rock-salt InN (space group Fm-3m) | DFT (PBEsol) | volume: 12.6 Å³ per atom [lab value: InN (P63mc): volume 15.39 Å³/atom (diffraction)]